crystal	space group	system	functional	result	experiment
PdCl$_{4}$	I4$_{1}$md, No. 109	-	PET-MAD-S 1.6 (machine-learned potential)	volume 22.7 Å³/atom	-
Ga6PAs5	P-4m2	-	DFT (r2SCAN)	density 5.111 g/cm³; mean distance to the nearest neighbour 2.433 Å; lattice constant a 3.982 Å; lattice constant c 16.88 Å; mean distance from the Ga site to its 4 nearest neighbours 2.438 Å	-
La$_{2}$O$_{2}$Se	P$\bar{3}$m1, No. 164	at 0.5 GPa	HSEsol	calculated band gap 3.26 eV	-
YNbO$_{4}$	I4$_{1}$/amd, No. 141	+4.5% shear strain between [100] and [001]	B1WC	calculated band gap 5.53 eV	unstrained YNbO4 (monoclinic fergusonite, C2/c): band gap = 4.56 eV (powder, 300 K, diffuse reflectance)
Au$_{5}$Cu	P4/mmm, No. 123	-	PET-OMAD-S (machine-learned potential)	lowest optical phonon at the zone centre (negative if imaginary) 35.97 cm⁻¹	-
SrZrF$_{6}$	Fm$\bar{3}$m, No. 225	-	PET-MAD-S 1.6 (machine-learned potential)	shear modulus (Hill average) 16.01 GPa; Young's modulus (Hill average) 43.57 GPa; elastic constant C11 137.3 GPa; elastic constant C12 9.63 GPa; elastic constant C44 2.92 GPa; Poisson's ratio (Hill average) 0.361	-
RbGeP	R3m	-	r²SCANh+SOC	calculated band gap 1.32 eV	-
RbKAuBi	P2$_{1}$/m, No. 11	-	DFT (PBEsol)	shear modulus (Hill average) 7.09 GPa; Young's modulus (Hill average) 18.50 GPa; Poisson's ratio (Hill average) 0.305; longitudinal speed of sound in a polycrystal 2.037 km/s; transverse speed of sound in a polycrystal 1.078 km/s	-